WC predicts that a vanadium-on-tungsten substitution in ordered Mo0.5W0.5O3 (No. 99) (1/4 substitution) (remark: doubtful) has a total spin magnetic moment of the cell of 0.001 μ_B and a largest local spin magnetic moment μ_spin of 0.000 μ_B.
DFT-r2SCAN predicts that a neutral magnesium vacancy defect (Vac_{Mg}) (site 2 of 3) in Mg3Cd3S2Se4 (No. 8) (36-atom simulation cell, with respect to the elemental phases) has an energy of formation of 5.83 eV.
SevenNet-l3i5 (machine-learned potential) predicts that a neutral iridium-on-nickel antisite defect (Ir_{Ni}) (next to 2 Ir, 6 Ni and 4 Rh) in IrRh2Ni5 (No. 139) (32-atom simulation cell, with respect to the elemental phases) has an energy of formation of -0.06 eV.
optB88-vdW predicts that the (100) surface plane of Y2IrSi2 (No. 127) (6.4 Å thick) (remark: doubtful: it includes the strain energy of another functional's geometry) has a γ_surf of 1.69 J m-2.
PET-MAD-S 1.6 (machine-learned potential) gives an indium-on-silicon substitution (In_{Si}) in MgNi2Si2 (No. 139) (1/10 substitution) an energy of substitution of 1.35 eV.
r2SCAN+D3(BJ)-ATM gives Sc3InAl2N6 (Pm) a calculated maximum bandgap in the neighbourhood of the Fermi energy of 1.484 eV and a calculated occupied-unoccupied gap of 1.484 eV.
HSE12s predicts that a 2D sheet of PVS4 (No. 12) (2L) (remark: doubtful) has an electron affinity of 5.35 eV.
MACE-MPA-0 (machine-learned potential) predicts that the (010) surface plane of CuP4 (No. 14) (9.7 Å thick) has a γ_surf of 0.52 J m-2.
r2SCAN+rVV10 predicts that a neutral potassium vacancy defect (Vac_{K}) in KH2CoPO5 (No. 31) (supercell of 40 atoms) has a calculated maximum bandgap in the neighbourhood of the Fermi energy of 1.223 eV and a calculated occupied-unoccupied gap of 0.023 eV.
DFT-HSE06 predicts that the (110) surface plane of SrLa2 (No. 139) (13.2 Å thick) has a calculated bandgap energy of 0.00 eV.
DFT-PBEsol predicts that a neutral tin vacancy defect (Vac_{Sn}) in a sheet of PdSnSe4 (supercell of 36 atoms) has an electron affinity of 5.04 eV.
DFT (LDA) gives Ti3CoRu2Si3 (Amm2) (remark: doubtful: it includes the strain energy of another functional's geometry) an enthalpy of formation of -0.85 eV per atom.
PET-OMat-S (machine-learned potential) gives YIr2GaSi (No. 129) a Voigt–Reuss–Hill shear modulus of 46.57 GPa, an E_Hill of 127.3 GPa, a C11 of 206.7 GPa, a C12 of 135.3 GPa, a C13 of 134.6 GPa and a C33 of 207.7 GPa.
DFT-PBEsol predicts that the (0001) surface of SmOF (R-3m) (12.8 Å film) has a density of states within about 0.2 eV of the Fermi energy of 2.177 states/eV per atom, a spin polarisation of the electronic states near the Fermi level of 100 % and a largest local spin magnetic moment μ_spin of 4.974 μ_B.
r2SCAN+SOC gives a neutral tin-on-indium antisite defect (Sn_{In}) in Y3RhPd2In2Sn (No. 8) (27-atom simulation cell, with respect to the elemental phases) (remark: doubtful: it includes the strain energy of another functional's geometry) an energy of formation of -0.40 eV.
DSH gives WO3 (No. 129) a calculated maximum bandgap in the neighbourhood of the Fermi energy of 2.034 eV and a calculated occupied-unoccupied gap of 2.034 eV. When WO3 (P21/c) is measured, the band gap is 2.7 eV (indirect).
DFT-r2SCAN predicts that ordered Zr0.5Ti0.5Zn2Al5 (No. 2) has a density of states within about 0.4 eV of the Fermi energy of 0.308 states/eV per atom and an enthalpy of mixing ΔH_mix from the C2/m end members TiZn2Al5 and ZrZn2Al5 of 6.954 meV atom⁻¹.
DFT-PBEsol predicts that a germanium-on-tin substitution (Ge_{Sn}) in D019 Ti3Sn (1/6 substitution) has a density of states within about 0.4 eV of the Fermi energy of 1.169 states/eV per atom.
DFT-PBEsol gives a cobalt-on-iron substitution (Co_{Fe}) in MnFe3Si4 (No. 146) (1/12 substitution) a lattice constant a of 6.244 Å, a c-axis lattice parameter of 7.654 Å, a ⟨dNN⟩ (dopant site, 13-fold coordination) of 2.530 Å and a change in cell volume per atom of -0.045 %.
PET-OMat-S (machine-learned potential) gives SrCa4Ag2 (No. 11) a Voigt–Reuss–Hill shear modulus of 10.51 GPa, an E_Hill of 27.38 GPa, a VRH Poisson's ratio of 0.302, a vL (polycrystal) of 3.419 km/s, a polycrystalline transverse sound velocity of 1.821 km/s and a Debye temperature ΘD from the average sound velocity of 185.7 K.
vdW-DF2 predicts that the (11-20) surface plane of Zr2TiVC4 (No. 160) (7.9 Å thick) (remark: doubtful: it includes the strain energy of another functional's geometry) has a γ_surf of 2.56 J m-2.
DFT-r2SCAN gives the (010) surface of MgAg5Ga6 (C2/m) (13.2 Å film) a γ_surf of 0.73 J m-2.
r2SCAN+SOC gives a neutral native barium interstitial (Ba_{i}) in BaPtPdIn2 (No. 129) (supercell of 30 atoms) a density of states within about 0.4 eV of the Fermi energy of 0.495 states/eV per atom.
DSH predicts that SrCu2SiS4 (I-42m) has a calculated maximum bandgap in the neighbourhood of the Fermi energy of 3.123 eV and a calculated occupied-unoccupied gap of 3.123 eV. As measured, SrCu2SiS4 (trigonal) has a band gap of 3.4 eV.
PET-OMat-S (machine-learned potential) gives NbV2Ga2 (No. 12) (remark: without LO-TO splitting) a highest Γ-point phonon frequency of 271 cm⁻¹.
DFT-r2SCAN predicts that Ge5Si (No. 4) has a lattice constant a of 5.897 Å, a cell length b of 7.013 Å and a c-axis lattice parameter of 5.908 Å.
mBEEF predicts that a neutral aluminum vacancy defect (Vac_{Al}) (site 2 of 6) in Al6N4PSb (No. 8) (24-atom simulation cell, with respect to the elemental phases) (remark: doubtful: it includes the strain energy of another functional's geometry) has an energy of formation of 1.59 eV.
DFT-HSE06 gives the (100) surface plane of B3N2P (No. 119) (5.5 Å thick) an ionization potential of 4.99 eV.
SOGGA predicts that Sr2Cu4Ga3Sn (P-4m2) has a density of states within about 0.4 eV of the Fermi energy of 0.453 states/eV per atom.
DFT-r2SCAN predicts that VMoSiGe3 (No. 8) has a density of states within about 0.4 eV of the Fermi energy of 0.335 states/eV per atom, a Voigt–Reuss–Hill shear modulus of 139.3 GPa, an E_Hill of 328.0 GPa, an enthalpy of mixing ΔH_mix from the Cmme end members VMoGe4 and VMoSi4 of 22.40 meV atom⁻¹, a VRH Poisson's ratio of 0.177 and a vL (polycrystal) of 6.840 km/s.
DFT-r2SCAN predicts that orthorhombic PtSi has a lattice constant a of 5.617 Å, a cell length b of 3.605 Å and a c-axis lattice parameter of 5.958 Å. In the lab, it shows a = 5.577, b = 3.587, c = 5.916 Å (diffraction, on the paper's own axes).
DFT-HSE06 predicts that V4AgGaC2 (No. 187) has a calculated bandgap energy of 0.00 eV.